Computed values

Task: estimate the r²SCAN+D3(BJ) result for C$_{10}$H$_{2}$I$_{2}$O$_{2}$S$_{2}$ in P2$_{1}$/c.
Answer: lowest optical phonon at the zone centre (negative if imaginary) 12.24 cm⁻¹

Task: estimate the PBEsol+DMFT result for Au$_{4}$V in C2/m (-2.4% equibiaxial strain in (001), other strain components zero).
Answer: largest lasting moment of a d shell in the paramagnet 2.402 μB and largest instantaneous moment of a d shell 2.858 μB

Q: What does r²SCAN+D3(BJ) give for YOBr (yttrium oxybromide) in P4/nmm?
A: The calculated smallest direct gap is 4.954 eV.

Q: What does WC give for AuNi$_{4}$Ti in F$\bar{4}$3m (pressurized to 7.5 GPa)?
A: The density of states within about 0.2 eV of the Fermi level is 0.631 states/eV per atom.

Task: estimate the PBEsol+DMFT result for TiSeS$_{4}$ in P2/m.
Answer: largest lasting moment of a d shell in the paramagnet 0.053 μB and largest instantaneous moment of a d shell 1.450 μB

Task: estimate the hybrid DFT (HSE06) result for ScNbO4 in Cmmm (-1.6% uniaxial strain along [100]).
Answer: calculated band gap 3.73 eV
Measurements on unstrained ScNbO4 (monoclinic wolframite-type, P2/c) find a band gap of 4.8 eV (powder, UV-vis diffuse reflectance).

Task: estimate the hybrid DFT (HSE06) result for Zn$_{3}$Mg$_{2}$S$_{2}$Te$_{3}$ in R3m.
Answer: calculated band gap 1.61 eV

Q: What does DFT (LDA) give for Ga$_{3}$Ni$_{2}$Y$_{2}$ in C2/m?
A: The calculated band gap is 0.00 eV.

Q: What does AM05 give for Pt$_{7}$Co in I4/mmm?
A: The calculated band gap is 0.00 eV.

Task: estimate the DFT (PBEsol) result for Ga$_{3}$ZnPt$_{4}$Y$_{2}$ in P$\bar{4}$m2 (-3.6% uniaxial deformation along [110], cell otherwise fixed).
Answer: density of states within about 0.2 eV of the Fermi level 0.423 states/eV per atom, energy relative to the unstrained cell 17.46 meV/atom and uniaxial stress, positive in tension -9.012 GPa

Task: estimate the MS-B86bl result for cubic RbCdF3 in Pm-3m.
Answer: mean electron effective mass 0.45 m_e

Q: What does DFT (r2SCAN) give for MgRh2CoC in P4/mmm?
A: The net magnetic moment is 0.22 μB/atom.

Task: estimate the HSEsol result for MgWSe4 in P2/c.
Answer: calculated band gap 0.00 eV

Q: What does DFT (PBEsol) give for Co3Ge2 in R-3m?
A: The volume is 12.4 Å³/atom.

Task: estimate the PET-OMAD-S (machine-learned potential) result for Au$_{3}$PSe$_{4}$ in Pmn2$_{1}$.
Answer: formation energy 0.06 eV/atom

Task: estimate the HISS result for Nb$_{2}$Zr$_{2}$C$_{3}$ in C2/m.
Answer: calculated band gap 0.00 eV